Computed values

Y$_{4}$ScN$_{4}$F$_{2}$ [P$\bar{3}$m1] was studied in r2SCAN+rVV10, where its volume equals 14 Å³/atom. Mg$_{2}$Ni$_{3}$O$_{6}$ [C2/m] was studied in HSE06, where its volume equals 10 Å³/atom. Within HSE06+D3, Mo17ReS36 [P-6m2] is found to have a volume of 17 Å³/atom. Within r2SCAN, PtIn [C2/m] is found to have a volume of 19 Å³/atom. KLa5Zn2Ge2O6 [P-3m1] was studied in r2SCAN, where its volume equals 20 Å³/atom. Within r2SCAN, Au$_{3}$Ti$_{7}$N$_{5}$ [P3m1] is found to have a volume of 12 Å³/atom. zinc blende CdTe [F$\bar{4}$3m] was studied in r2SCAN+rVV10, where its volume equals 35 Å³/atom. In experiments on it, the volume is 34.01 Å³/atom (diffraction). Within r2SCAN+rVV10, Hf$_{5}$Ti$_{8}$Se$_{12}$S$_{14}$ [P$\bar{3}$m1] is found to have a volume of 22 Å³/atom.